NbRu (P4/mmm): theory against experiment

Lattice constant a: lab: 3.106 Å (β' martensite, tetragonal, intermediate-temperature phase); 3.053 Å (diffraction) | calculated: PBE 3.059 Å; PBEsol 3.028 Å; r2SCAN 3.052 Å
Lattice constant c: lab: 3.307 Å (β' martensite, tetragonal, intermediate-temperature phase); 3.408 Å (diffraction); 3.332 Å (β' martensite, tetragonal, intermediate-temperature phase); 3.38 Å (diffraction) | calculated: PBEsol 3.367 Å; r2SCAN 3.387 Å; PBE 3.414 Å
Volume: lab: 15.88 Å³/atom (diffraction); 15.21 Å³/atom (diffraction) | calculated: PW91 16.14 Å³/atom; r2SCAN 15.78 Å³/atom; LDA 15.11 Å³/atom; PBE 15.98 Å³/atom; SevenNet-0 (machine-learned potential) 16.17 Å³/atom; rSCAN 15.75 Å³/atom; PBEsol 15.45 Å³/atom; optPBE-vdW 16.07 Å³/atom; r2SCAN+rVV10 15.68 Å³/atom; PBE+SOC 16.08 Å³/atom; RPBE 16.31 Å³/atom; revPBE 16.25 Å³/atom; PET-OMat-S (machine-learned potential) 16.1 Å³/atom; MACE-MPA-0 (machine-learned potential) 16.02 Å³/atom